DFT results

compound; symmetry; functional; bulk modulus [GPa]; lab value
Ni12 Si1 Zn3; Im3̄m; DFT (r2SCAN); 204; -
TiTa(PO4)3; R-3; DFT (r2SCAN); 81; -
Hf2 O5 Se1 Zr1; P2₁/c; r2SCAN+rVV10; 166; -
Ag2 Hg1 Se2 Si1 Te2; C2; r2SCAN+rVV10; 35; -
zirconium oxide; Pbcn; DFT (r2SCAN); 142; ZrO2 (phase not stated): bulk modulus = 212 GPa
RuIr; R-3m; DFT (r2SCAN); 359; -
W9S17; C2/m; r2SCAN+rVV10; 59; -
Ge11 I1 Sc16; P4̄; DFT (r2SCAN); 82; -
mercury(II) metavanadate; P1̄; r2SCAN+rVV10; 47; -
ThCd2SiP4; I-42m; DFT (r2SCAN); 78; -
CsHf5Zr2N8; R-3m; DFT (r2SCAN); 191; -
scandium diboride; I4₁/amd; DFT (r2SCAN); 197; ScB2 (P6/mmm): bulk modulus = 196 GPa (powder, high-pressure X-ray diffraction)